{"formula": "orthorhombic SbAsS3", "sg": "Pnma", "case": "Sb-site Bi, 1 of 8 replaced", "xc": "LDA", "remark": "doubtful: it includes the strain energy of another functional's geometry", "energy of substitution [eV]": -0.04}
{"formula": "CaRhGeSi2", "sg": "I4mm", "case": "neutral Ge vacancy, 25-atom cell, from the pure elements", "xc": "rMS-RPBEl", "remark": "doubtful: it includes the strain energy of another functional's geometry", "E_form [eV]": 1.88}
{"formula": "monoclinic BaSiSe3", "sg": "C2/m", "xc": "PET-OMAD-S (machine-learned potential)", "enthalpy of formation [eV atom⁻¹]": -1.13}
{"formula": "Cu3Au-type ZnPt3", "xc": "OFR2", "atomic volume [Å3/atom]": 14.6, "observed": "volume = 14.75 Å³/atom (diffraction)"}
{"formula": "cubic Ba2MgSeO6", "sg": "Fm-3m", "xc": "r2SCAN", "a [Å]": 7.968}
{"formula": "Ta3Nb2VAs3P3", "sg": "C2", "xc": "r2SCAN", "enthalpy of formation [eV atom⁻¹]": -0.81}
{"formula": "monoclinic ordered PbS0.75Se0.125Te0.125", "sg": "P2/m", "case": "Pb-site Sn (site 3 of 4), 1 of 16 replaced", "xc": "DD-RSH-CAM", "calculated maximum gap around the Fermi energy [eV]": 0.300, "calculated energy of the lowest unoccupied state relative to the highest occupied state [eV]": 0.300}
{"formula": "tetragonal Sc2Pd2Sn", "sg": "P4/mbm", "xc": "PBEsol", "density of electronic states g(E) within roughly 0.4 eV on either side of the Fermi level [states/eV per atom]": 0.522}
{"formula": "monoclinic ordered HfSe1.5Te0.5", "sg": "Cm", "case": "neutral missing Se atom (site 2 of 6), 36-atom cell, chemical potentials of the pure elements", "xc": "r²SCAN+rVV10", "remark": "doubtful: it includes the strain energy of another functional's geometry", "E_form [eV]": 4.02}
{"formula": "hexagonal LaCo", "sg": "P63/mmc", "case": "neutral missing La atom, periodic cell with 32 atoms", "xc": "SOGGA", "density of electronic states g(E) within roughly 0.4 eV on either side of the Fermi level [states/eV per atom]": 0.793, "DOS spin polarization near EF [%]": -9.82, "largest single-site spin moment (m_max) [μB]": 0.745}
{"formula": "monoclinic BaSrCuAsO", "sg": "Pm", "xc": "r2SCAN", "hole eff. mass (directional harmonic avg.) [m_e]": 0.371, "GH [GPa]": 33.17, "Young's modulus (Voigt–Reuss–Hill average) [GPa]": 83.60, "enthalpy of mixing ΔH_mix from the P21/m end members Ba2CuAsO and Sr2CuAsO [meV atom⁻¹]": 11.48, "Hill-averaged Poisson ratio": 0.260, "longitudinal sound speed in the polycrystalline material [km s⁻¹]": 4.311}
{"formula": "hexagonal ScRh6P4", "sg": "P-6", "case": "Rh-site Ru (11-fold site), 1 of 18 replaced", "xc": "optPBE-vdW", "remark": "doubtful: it includes the strain energy of another functional's geometry", "energy of substitution [eV]": 0.22}
{"formula": "GaB2P3", "sg": "Imm2", "case": "(100) surface, 6.7 Å film", "xc": "HSE06", "surface energy σ [J/m^2]": 1.20}
{"formula": "cubic W3Ir", "sg": "Pm-3n", "xc": "PET-OMat-S (machine-learned potential)", "compression modulus [GPa]": 289}
{"formula": "orthorhombic Hf3Ni4As4", "sg": "Fmm2", "case": "neutral missing Hf atom (site 1 of 2), periodic cell with 33 atoms", "xc": "PBEsol", "remark": "doubtful", "net spin magnetization integrated over the cell [μB]": 0.127, "largest single-site spin moment (m_max) [μB]": 0.028}
{"formula": "Ir3Pt2Ni", "sg": "P-1", "xc": "r2SCAN", "density of electronic states g(E) within roughly 0.4 eV on either side of the Fermi level [states/eV per atom]": 1.260}